ZrTeCl2 (Pnma) by hybrid DFT (HSE06) -> calculated E$_{gap}$ 1.37 eV
tetragonal Rb$_2$NiBr$_5$ (P4/mmm) by r2SCAN+rVV10 -> calculated E$_{gap}$ 0.27 eV
monoclinic HgPtS$_2$ (P2$_1$/c) by DFT (r2SCAN) -> calculated E$_{gap}$ 1.40 eV
monoclinic Na$_2$LuAuCl$_6$ (P2$_1$/c) by hybrid DFT (HSE06) -> calculated E$_{gap}$ 5.12 eV
cubic BaFe$_4$P$_{12}$ (Im$\bar{3}$) by DFT (r2SCAN) -> calculated E$_{gap}$ 0.00 eV
monoclinic K$_2$PbO$_2$ (potassium plumbite) (Cm) by HSE06+D3 -> calculated E$_{gap}$ 2.85 eV
monoclinic K$_2$CuAuCl$_6$ (P2$_1$) by hybrid DFT (HSE06) -> calculated E$_{gap}$ 1.48 eV
hexagonal RbCdAs (P6$_3$/mmc) by HSEsol -> calculated E$_{gap}$ 0.42 eV
Li2V3O7 (P1) by hybrid DFT (HSE06) -> calculated E$_{gap}$ 2.77 eV
PbCdIn2Te4 (R3m) by r2SCAN+rVV10 -> calculated E$_{gap}$ 0.00 eV
cubic KBrF$_6$ (potassium hexafluorobromate) (Fm$\bar{3}$m) by PBE0 -> calculated E$_{gap}$ 6.23 eV
MgZn2P2 (P42/nmc) by DFT (r2SCAN) -> calculated E$_{gap}$ 0.61 eV
Tl2Hg3Te4 (C2/c) by DFT (r2SCAN) -> calculated E$_{gap}$ 1.21 eV [observed: optical gap 0.9 eV (at an unstated temperature)]
CeMnGe (P4/nmm) by DFT-PBE -> calculated E$_{gap}$ 0.00 eV
CsMg4P3 (P4/mmm) by HSEsol -> calculated E$_{gap}$ 1.95 eV
monoclinic NH$_4$PBr$_4$ (C2/m) by r2SCAN+D4 -> calculated E$_{gap}$ 3.17 eV
MgAl2GeO6 (R3) by hybrid DFT (HSE06) -> calculated E$_{gap}$ 6.42 eV
tetragonal Ti$_3$VC$_2$N$_2$ (I4/mmm) by DFT (r2SCAN) -> calculated E$_{gap}$ 0.00 eV
orthorhombic TlAlF$_4$ (thallium tetrafluoroaluminate) (Cmcm) by hybrid DFT (HSE06) -> calculated E$_{gap}$ 5.16 eV
orthorhombic K$_2$NiSb$_2$ (Cmmm) by hybrid DFT (HSE06) -> calculated E$_{gap}$ 0.00 eV
Ni2MnSe3 (P63/mcm) by r2SCAN+rVV10 -> calculated E$_{gap}$ 0.35 eV
RbKS (P4/nmm) by DFT (r2SCAN) -> calculated E$_{gap}$ 2.66 eV
tetragonal KSr$_2$Ta$_3$O$_{10}$ (P4/mmm) by hybrid DFT (HSE06) -> calculated E$_{gap}$ 3.61 eV
Lu3TaO7 (R3m) by r2SCANh -> calculated E$_{gap}$ 5.13 eV
Li3SF (R-3c) by DFT (r2SCAN) -> calculated E$_{gap}$ 5.53 eV
monoclinic Sr$_2$GaPaO$_6$ (P2$_1$/c) by hybrid DFT (HSE06) -> calculated E$_{gap}$ 5.20 eV
Hg2BF4 (P-3m1) by DFT (r2SCAN) -> calculated E$_{gap}$ 0.22 eV
trigonal K$_3$SeS$_2$ (P31m) by hybrid DFT (HSE06) -> calculated E$_{gap}$ 2.11 eV
hexagonal Ru$_7$B$_3$ (P6$_3$mc), no spin by DFT (r2SCAN) -> calculated E$_{gap}$ 0.00 eV [observed: Ru7B3 (P63mc): band gap 0 eV (a metal, no gap)]
monoclinic HBr$_2$ (P2$_1$/c) by hybrid DFT (HSE06) -> calculated E$_{gap}$ 3.39 eV
triclinic ClF$_2$ (chlorine difluoride) (P$\bar{1}$) by hybrid DFT (HSE06) -> calculated E$_{gap}$ 3.39 eV
cubic Cs3Sb (Fm-3m) by HSEsol -> calculated E$_{gap}$ 1.43 eV [observed: band gap 1.6 eV (DO3)]